DFT results

Task: estimate the PBEsol result for Zr3Co3Zn2Hg (Amm2) (-4.5% biaxial strain in the (001) plane).
Answer: lattice parameter along the a axis 6.341 Å, unit cell dimension b 11.44 Å, c-axis lattice parameter 7.469 Å, ρ 9.582 g/cm³, mean nearest-neighbor separation 2.506 Å and shortest center-to-vertex distance in the Zr coordination polyhedron 2.548 Å

Q: What does r2SCAN give for triclinic BiIn4As2 (P1) (on the lattice of Sn4BiAs2)?
A: The electronic DOS in a window of about ±0.4 eV centered on the Fermi energy is 0.347 states/eV per atom.

Q: What does r2SCAN give for trigonal RuZr2Hf3N6 (P3m1)?
A: The formation enthalpy is -1.38 eV atom⁻¹.

Task: estimate the r2SCAN+D4 result for C10H4Br2N4S4 (P21/c).
Answer: mean atomic volume 15.1 A^3/atom
Experiment gives C10H4Br2N4S4 (P21/c) a volume of 15.41 Å³/atom (296 K, diffraction).

Q: What does r2SCAN+D3(BJ) give for C8H6N2O2Te4 (P-1) (-3% biaxial strain in the (010) plane)?
A: The electronic DOS in a window of about ±0.4 eV centered on the Fermi energy is 0.084 states/eV per atom, the strain-induced change in total energy is 3.677 meV/atom and the average in-plane normal stress (+ tensile, − compressive) is -1.511 GPa.

Q: What does SCAN+rVV10 give for monoclinic XeC2O4F2 (C2/m)?
A: The me* is 2.38 mₑ.

Task: estimate the r2SCAN result for Au2In4Sn (I4mm).
Answer: lattice parameter along the a axis 3.301 Å, c-axis lattice parameter 29.96 Å, ρ 9.889 g/cm³ and mean nearest-neighbor separation 3.028 Å

Task: estimate the LDA result for Ta4V6PbSi (P-3m1) (on the lattice of Ta4V6GeSi).
Answer: computed Eg 0.00 eV